DFT results

We ran DFT (LDA) on monoclinic Ga6AlN7 (C2/m) (remark: doubtful) and found that its conduction-band effective mass is 0.23 m₀.
We ran DFT (PBEsol) on orthorhombic Ga2AlN3 (Imm2) and found that its conduction-band effective mass is 0.21 m₀.
We ran PET-OMAD-S (machine-learned potential) on Ti3C2Ge MAX phase (-1.2% isotropic strain within the (0001) plane) and found that its strain energy Es is 4.086 meV atom⁻¹ and its average in-plane stress (tensile positive) is -4.634 GPa.
We ran DFT (PBEsol) on hexagonal PdTe and found that its D(E) averaged from about 0.2 eV below to about 0.2 eV above EF is 0.475 states/eV per atom and its average electron speed at the Fermi level is 6.014 10⁵ m/s.
We ran PET-OMat-S (machine-learned potential) on tetragonal RbCsCuBr4 (I-4m2) (remark: without LO-TO splitting) and found that its maximum zone-center phonon frequency (no LO-TO splitting) is 217 1/cm.
When Li2TaVO6 (P4/m) is calculated with DFT (PBE) (remark: doubtful), the reciprocal of the direction-averaged inverse hole effective mass is 1.880 m₀.
When orthorhombic ordered Ge0.375Si0.625 (Pmm2) (+3% isotropic strain within the (001) plane) is calculated with SevenNet-0 (machine-learned potential), the mean atomic volume is 22.2 Å^3/atom.
We ran r²SCAN+rVV10 on tetragonal Tl2Te5 (I4/m) and found that its arithmetic mean of the Voigt and Reuss shear moduli is 14.39 GPa, its E_VRH is 35.03 GPa, its elastic stiffness constant C11 is 41.14 GPa, its elastic stiffness constant C12 is 6.68 GPa and its elastic stiffness constant C13 is 10.50 GPa.
We ran DFT (PBEsol) on trigonal Rb4PtPdC4 (P-3m1) (+3% isotropic strain within the (0001) plane) and found that its ε⊥ (normal to the (0001) plane) is -0.175 %.
We ran PBEsol+D3(BJ) on Sr3AsBi (Pm-3m) and found that its mean atomic volume is 37.3 Å^3/atom.
We ran DFT (PBEsol) on tetragonal MgCoTe2 (P-4m2) (remark: not the ground state) and found that its density of states at the Fermi level is 0.968 states/eV per atom and its average electron speed at the Fermi level is 3.088 10⁵ m/s.
When orthorhombic GaAlPSb (Pmm2) (+2% isotropic strain within the (010) plane) is calculated with DFT (r2SCAN), the mean atomic volume is 25.2 Å^3/atom.
We ran DFT (PBEsol) on a sheet of GeSnSe4 and found that its IP is 5.73 eV.
When rhombohedral BiCoO3 (R3c) (-2% isotropic strain within the (0001) plane) is calculated with DFT (PBEsol) (remark: doubtful: the average over energy may be far from the value at the Fermi level itself, and can even change the other way), the D(E) averaged from about 0.2 eV below to about 0.2 eV above EF is 0.343 states/eV per atom.
When hexagonal TaNbTiN3 (P-62c) is calculated with rSCAN (remark: doubtful: it includes the strain energy of another functional's geometry), the ΔE vs. P-6 order is -10.44 meV atom⁻¹.
When orthorhombic AuCu2Cl3 (Cmc2_1) is calculated with SevenNet-0 (machine-learned potential) (remark: doubtful: it relaxed to a cell whose proportions differ from the given one's by over 8%), the mean atomic volume is 21.2 Å^3/atom.
When GdYbAl2O6 (P-3m1) is calculated with DFT (PBEsol) (remark: 4f moments left out), the reciprocal of the direction-averaged inverse hole effective mass is 1.181 m₀ and the highest spin moment of any atom is 6.767 μ_B.
We ran MACE-MPA-0 (machine-learned potential) on tetragonal MnCo4Ni3 (P-4m2) (uniaxial strain ε = -2% along [001]) and found that its strain energy Es is 2.310 meV atom⁻¹ and its uniaxial tensile stress (negative in compression) is -3.181 GPa.
When diamond-cubic Ge (Fd-3m) is calculated with vdW-DF, the mean atomic volume is 26.0 Å^3/atom. As measured, Ge (Fd-3m) has a volume of 22.63 Å³/atom (298 K, diffraction).
We ran SevenNet-l3i5 (machine-learned potential) on rhombohedral La2ScAlO6 (R-3) and found that its elastic stiffness constant C44 is 64.10 GPa, its Poisson's ratio (Voigt–Reuss–Hill average) is 0.305, its vL (polycrystal) is 6.662 km/s, its isotropic aggregate VS is 3.528 km/s and its θD^el is 508.1 K.
We ran SevenNet-0 (machine-learned potential) on tetragonal Sr2TiRuO6 (I4/m) (-1% isotropic strain within the (110) plane) and found that its mean atomic volume is 12.2 Å^3/atom.
We ran DFT (PBEsol) on hexagonal WSe3 (P6/mmm) and found that its mean atomic volume is 31.8 Å^3/atom.
We ran DFT (LDA) on Ba2OsCdC6 (Fm-3m) and found that its computed electronic band gap is 0.00 eV.
When orthorhombic Ti2MoNbRu4 (Pmmm) (-3.6% isotropic strain within the (100) plane) is calculated with DFT (PBE), the mean atomic volume is 14.5 Å^3/atom.
When tetragonal ZrTi2N3 (I4/mmm) (uniaxial strain ε = -1.5% along [100]) is calculated with DFT (PBEsol), the mean atomic volume is 10.2 Å^3/atom.
We ran Tersoff (force field) on zincblende Si0.5Ge0.5 (+1.6% biaxial strain in (001), no Poisson relaxation) and found that its strain energy Es is 6.579 meV atom⁻¹ and its average in-plane stress (tensile positive) is 2.993 GPa.
When a 2D sheet of PbI2 is calculated with DFT (PBE) (remark: without LO-TO splitting), the maximum zone-center phonon frequency (no LO-TO splitting) is 115 1/cm.
We ran DFT (r2SCAN) on rhombohedral GaP (R-3m) (-0.75% isotropic strain within the (0001) plane) and found that its mean atomic volume is 20.4 Å^3/atom. Measurements on unstrained GaP (F-43m) find a volume of 20.24 Å³/atom (diffraction).
When TiVO4 (Cmmm) (+0.5% biaxial strain in the (010) plane) is calculated with DFT (PBEsol), the mean atomic volume is 10.1 Å^3/atom.
We ran DFT (PBEsol) on hexagonal Hf (P6/mmm) (remark: without LO-TO splitting) and found that its maximum zone-center phonon frequency (no LO-TO splitting) is 121 1/cm.
When monoclinic Ga4GeSe8 (C2/m) is calculated with HSE06@PBE, the computed smallest direct gap is 0.781 eV.
We ran RPBE on cubic TiCo (Pm-3m) (pressure: 12 GPa) and found that its computed electronic band gap is 0.00 eV. As measured, TiCo (Pm-3m) at ambient pressure has a band gap of 0 eV (a metal, no gap).